DFT-HSE06 predicts that Ba3OSi [Pnma] has a calculated Eg^dir of 0.60 eV and a calculated Eg (with SOC) of 0.59 eV. As measured, Ba3OSi (Pnma) has a band gap of 0.62 eV (orthorhombic inverse perovskite, ceramic, 300 K, diffuse reflectance).

DFT-HSE06 gives GaInMgSe4 [I-4] a calculated Eg^dir of 2.67 eV, a calculated Eg (with SOC) of 2.53 eV and a calculated smallest direct gap including spin–orbit coupling (SOC) of 2.53 eV.

DFT-HSE06 gives CdMg2Se5Zn2 [Imm2] a calculated Eg^dir of 2.47 eV and a calculated Eg (with SOC) of 2.41 eV.

GW (G₀W₀@r2SCAN) predicts that RbSb2 [C2/m] has a calculated Eg^dir of 1.51 eV, a QP weight at the VBM of 0.75, a Z(CBM) of 0.77, a calculated Eg (with SOC) of 1.11 eV and a calculated smallest direct gap including spin–orbit coupling (SOC) of 1.47 eV.

DFT-HSE06 predicts that N2S3Y4 [C2/c] has a calculated Eg^dir of 2.57 eV and a calculated Eg (with SOC) of 2.57 eV.

DFT-HSE06 gives GeNi3Se5 [P2/m] a calculated Eg^dir of 0.39 eV.

DFT-HSE06 predicts that C18H19NO2 [P-1] has a calculated Eg^dir of 4.17 eV and a calculated Eg (with SOC) of 4.17 eV.

DFT-HSE06 predicts that Ba3CrHf2O9 [C2/m] has a calculated Eg^dir of 2.16 eV and a calculated Eg (with SOC) of 2.12 eV.